- Al4N2PAs in R3m, neutral As-on-Al antisite (site 4 of 4), 32-atom cell: LAK density of states within about 0.4 eV of the Fermi energy 0.084 states/eV per atom
- tetragonal Ba₃Bi₈CaMg₄ in I4mm, tetragonal: r²SCAN formation energy per atom -0.75 eV/atom
- Gd2S3-type yttria: LDA calculated Eg 2.68 eV [experimental value: Y2O3 (Ia-3): band gap 5.6 eV (approximate value)]
- 211 MAX phase AlCTi₂, Au_Ti defect, substitution level 1/16: HISS density of states within about 0.4 eV of the Fermi energy 0.333 states/eV per atom
- hexagonal In₅Sr in P6/mmm, hexagonal, V_Sr× defect, 36-atom host supercell: BEEF-vdW (remark: doubtful) density of states within about 0.4 eV of the Fermi energy 0.514 states/eV per atom
- tetragonal BaPdSi₃ in I4mm, tetragonal, Sn_Si defect (5-fold site), substitution level 1/15: r²SCAN lattice parameter a 4.458 angstrom, c-axis length 10.28 angstrom, average distance from the dopant site to its 5 nearest neighbors 2.831 angstrom, volume change per atom 2.425 %
- hexagonal tungsten disilicide, Fe_W defect, substitution level 1/9: PBEsol total spin moment ms of the cell 1.966 μB, maximum local spin moment 1.536 μB
- tetragonal CCr₂La₂Si₂ (100) in I4/mmm, tetragonal, 9.9 Å thick: PBEsol workfunction 3.16 eV
- tetragonal LiRuZnZr₃ in I4/mmm, tetragonal: HSE06 density of states within about 0.4 eV of the Fermi energy 0.515 states/eV per atom, G_Hill 59.70 GPa, modulus of elasticity (Hill average) 152.3 GPa, highest zone-center phonon frequency of the computed cell 410.9 cm-1, ΔE_mix vs. P4/mmm Zr₃RuZn₂ and P4/mmm Zr₃RuLi₂ -44.63 meV per atom, ν (Hill average) 0.276
- Cu2Te in Cmcm, sheet, 1 layer: PET-MAD-S 1.6 (machine-learned potential) (remark: doubtful: it includes the strain energy of another functional's geometry) formation energy per atom 0.04 eV/atom
- Ti2RhS4 in C2/m: r²SCAN formation energy per atom -1.34 eV/atom
- cubic LiNb₃O₁₂Sr₄ in Im3̄m, cubic: HSE06 calculated Eg 4.00 eV
- Pd2AuBi4 in R-3m, (10-11) surface, 11.8 Å film: MACE-MPA-0 (machine-learned potential) specific surface energy 0.42 J/m2
- orthorhombic In₂Mg₅Sr in Immm, orthorhombic, Al_In defect, substitution level 1/6: BEEF-vdW density of states within about 0.4 eV of the Fermi energy 0.405 states/eV per atom
- monoclinic BiInSb₂Se₆ in Cm, monoclinic, nanosheet, N = 2 layers: r²SCAN+D3(BJ) (remark: doubtful) hole effective mass (harmonic mean over directions) 0.883 m_e
- tetragonal BaS₄Sr₃ (110) in P4/mmm, tetragonal, 6.1 Å thick: PBEsol E_vac − E_CBM 1.92 eV
- orthorhombic HfNbPt₁₄ in Cmmm, orthorhombic: PET-MAD-S 1.6 (machine-learned potential) volume 15.6 Å^3/atom
- cubic Au₄Mg₃Sn in Im3̄m, cubic, Ga_Sn defect, substitution level 1/4: r²SCAN lattice parameter a 6.620 angstrom, average distance from the dopant site to its 8 nearest neighbors 2.735 angstrom, volume change per atom -1.478 %
- LiNi₂Si, (110)-oriented film, ~10 Å thick, outermost Li replaced by Cu: HSE06 density of states within about 0.2 eV of the Fermi energy 0.389 states/eV per atom
- Ba3Y4O9 in R3: HSE06 calculated widest band gap in the vicinity of the Fermi level 4.860 eV, calculated energy gap between occupied and unoccupied states 4.860 eV [experimental value: band gap 5.59 eV (powder, diffuse reflectance)]
- PtNi2Ag3O6 in C2/m, neutral Ni-on-Ag antisite (site 1 of 2), 36-atom cell, from the pure elements: r²SCAN (remark: doubtful) E_f -0.19 eV
- tetragonal As₂MgNi₄ (001) in P4₂/mnm, tetragonal, 3.7 Å thick: r²SCAN+rVV10 specific surface energy 1.63 J/m2
- monoclinic LiNaSe₂Zn in C2/m, monoclinic: PBEsol hole effective mass (harmonic mean over directions) 0.918 m_e, G_Hill 15.28 GPa, modulus of elasticity (Hill average) 38.62 GPa, ν (Hill average) 0.264, isotropic aggregate VP 3.511 km s⁻¹
- hexagonal N₂Sc₃Zn in P6₃/mmc, hexagonal: r²SCAN lattice parameter a 3.193 angstrom, c-axis length 19.44 angstrom